First-principles data

Calculations on hexagonal BaCu (P63/mmc) with r2SCAN+rVV10 yield a density of 4.79 g/cm³, an energy above competing phases of -14 meV/atom, a cohesive energy of 3.20 eV/atom and a states at Fermi level of 0.51 per eV per atom. With DFT-r2SCAN, we obtain for a (11-22)-oriented PbSb2O6-type CaSb2O6 surface (P-31m) a surface energy of 1.17 J/m2. Calculations on zeta-Ta4C3 (R-3m) with linear response in r2SCAN yield an electron-phonon coupling λ of 0.31. With DFT-r2SCAN, we obtain for monoclinic Fe4Al3 (C2/m) a volume of 12.5 Å³/atom. With DFT-r2SCAN, we obtain for NaCl-type YBi a net moment of 0.00 μB/atom. Calculations on Cu2CdSnSe2S2 (C2) with DFT-HSE06 yield a volume of 23.1 Å³/atom. With DFT-r2SCAN, we obtain for rock-salt ScSe (Fm-3m) a contrast of the reflectance between polarisations at 555 nm of 0 points. With DFT-PBEsol, we obtain for a (30-31)-oriented hexagonal Co3InSn2 surface (P6/mmm) a work function of 4.49 eV. Calculations on orthorhombic LaRhSe3 (Pnma) with DFT-HSE06 yield a lattice thermal conductivity along a at 300 K by the Boltzmann equation in HSE06 of 2.83 W/(m K), a lattice thermal conductivity along b at 300 K by the Boltzmann equation in HSE06 of 7.60 W/(m K), a lattice thermal conductivity along c at 300 K by the Boltzmann equation in HSE06 of 2.14 W/(m K), a free path beyond which half of the heat is carried at 300 K by the Boltzmann equation in HSE06 of 23.9 nm, a mean lattice thermal conductivity with one isotope of each element at 300 K by the Boltzmann equation in HSE06 of 4.28 W/(m K) and a share of the heat-carrying phonons' scattering that is by four-phonon collisions at 300 K by the Boltzmann equation in HSE06 of 7.1 %. Calculations on cubic MgAl2O4 (Fd-3m) (temperature: 300) with Boltzmann equation in PET-MAD, on a structure that the potential relaxed and DFT didn't yield a mean lattice thermal conductivity at 300 K by the Boltzmann equation in a learned potential of 33.51 W/(m K), a lattice thermal conductivity in its best direction at 300 K by the Boltzmann equation in a learned potential of 33.51 W/(m K), a lattice thermal conductivity in its worst direction at 300 K by the Boltzmann equation in a learned potential of 33.51 W/(m K), a ratio of the best direction's lattice thermal conductivity to the worst's at 300 K by the Boltzmann equation in a learned potential of 1.00, a mean lattice thermal conductivity with one isotope of each element at 300 K by the Boltzmann equation in a learned potential of 33.98 W/(m K) and a mean width of the phonons, as a share of their frequency, at 300 K by the Boltzmann equation in a learned potential of 0.79 %. When it is measured, the thermal conductivity is 15 W/(m K) (ceramic). With r2SCAN, intrinsic part, bands filled at 300 K, we obtain for orthorhombic BaRu2Ge2 (Fddd) a spin Hall conductivity in r2SCAN with the spin along its own flow of 109 ħ/e S/cm and a spin Hall conductivity in r2SCAN of 106 ħ/e S/cm. Calculations on hexagonal CdS (P63mc) with r2SCAN, Reuss's bound at 300 K yield a Reuss bulk modulus at 300 K by r2SCAN of 59.3 GPa. Experiment gives CdS (hexagonal, P63mc) a bulk modulus of 59 GPa (293 K, polycrystal average from single-crystal data). Calculations on orthorhombic Ba5Ga6O14 (Cmc21) with Boltzmann equation in r2SCAN yield a share of the lattice thermal conductivity that is tunnelling between modes at 300 K by the Boltzmann equation in r2SCAN of 23.04 % and a mean width of the phonons, as a share of their frequency, at 300 K by the Boltzmann equation in r2SCAN of 2.53 %. With DFT-r2SCAN, we obtain for a (001)-oriented orthorhombic Sr2Sc2O5 surface (Cmce) an ionization energy of 4.14 eV. Calculations on tetragonal Ti2VPd (P4/mmm) with DFT-PBEsol yield an energy of formation of -0.34 eV/atom. Calculations on Ag2BeSnTe4 (I-4) with DFT-HSE06 yield a calculated least direct gap of 1.16 eV. With DFT-r2SCAN, we obtain for tetragonal Ca2CdN2 (I4/mmm) a volume of 17.1 Å³/atom. With DFT-r2SCAN, we obtain for hexagonal Zr6FeBi2 (P-62m) a bulk modulus of 104 GPa. With DFT-r2SCAN, we obtain for monoclinic La3B2N3 (P2/m) a shear modulus of 69 GPa and a Young's modulus of 170 GPa. Calculations on cubic perovskite BaTiO3 with r2SCAN0 yield a calculated band gap of 4.32 eV. As measured, it has a band gap of 3.41 eV (thermal gap from high-temperature equilibrium conductivity (above 600 C), conductivity minimum vs PO2). Calculations on monoclinic LiBeN (P21/c) with G0W0 with the Bethe-Salpeter equation (from r2SCAN) (remark: estimated for the indirect exciton, with the direct one at 4.62 eV) yield a calculated optical gap by G0W0 and the Bethe-Salpeter equation of 4.34 eV. Calculations on hexagonal CaNi4B (P6/mmm) with DFT-r2SCAN yield a root-mean-square Fermi velocity of 3.21 10⁵ m/s, a plasma frequency along a of 3.11 eV, a plasma frequency along b of 3.11 eV and a plasma frequency along c of 3.26 eV. Calculations on V2AlC MAX phase with DFT-r2SCAN yield a shear modulus of 139 GPa and a Young's modulus of 333 GPa. When it is measured, the shear modulus is 116 GPa and the Young's modulus is 235 GPa. With r2SCAN+rVV10, we obtain for orthorhombic K2PdP2 (Cmcm) a net moment of 0.00 μB/atom. With PBEsol, with HSE06's band energies, we obtain for tetragonal MgGeAs2 (I-42d) a weighted hole mobility, the mobility times the density-of-states mass to the power 3/2 of 110 cm²/(V s) and a hole mobility in the basal plane, where the crystal is tetragonal, trigonal or hexagonal of 400 cm²/(V s). With DFT-r2SCAN, we obtain for orthorhombic La2In3Ge3 (Pmmm) a density of 7.14 g/cm³, an energy above competing phases of 81 meV/atom, a cohesive energy of 3.84 eV/atom and a states at Fermi level of 0.51 per eV per atom. Calculations on orthorhombic CaB4 (Pnma) with DFT-r2SCAN yield an energy of formation of -0.39 eV/atom. With DFT-r2SCAN, we obtain for tetragonal Lu2WO6 (P42/mnm) a net moment of 0.00 μB/atom. With DFT-r2SCAN, we obtain for Sc2S3 (Fddd) a density of 2.90 g/cm³ and a cohesive energy of 5.58 eV/atom. When Sc2S3 (Fddd) is measured, the density is 2.89 g/cm³ (pycnometer) and the cohesive energy is 5.71 eV per atom (heats of formation). With AMSET (on HSE06's bands), we obtain for stannite-type CuZn2InSe4 a mobility of electrons in the photodiode of 679.1 cm²/(V s) and a mobility of holes in the photodiode of 50.6 cm²/(V s). Calculations on rhombohedral LaAlO3 (R-3c) with DFT-HSE06 yield a volume of 10.8 Å³/atom. Measurements on LaAlO3 (R-3c) find a volume of 10.85 Å³/atom (diffraction). With Boltzmann equation in the hybrid HSE06, we obtain for monoclinic Zn2Pd3O8 (C2/m) (temperature: 300) a mean lattice thermal conductivity at 300 K by the Boltzmann equation in HSE06 of 12.15 W/(m K), a lattice thermal conductivity in its worst direction at 300 K by the Boltzmann equation in HSE06 of 6.20 W/(m K), a ratio of the best direction's lattice thermal conductivity to the worst's at 300 K by the Boltzmann equation in HSE06 of 2.63, a mean width of the phonons, as a share of their frequency, at 300 K by the Boltzmann equation in HSE06 of 1.78 % and a share of the lattice thermal conductivity that is tunnelling between modes at 300 K by the Boltzmann equation in HSE06 of 2.70 %.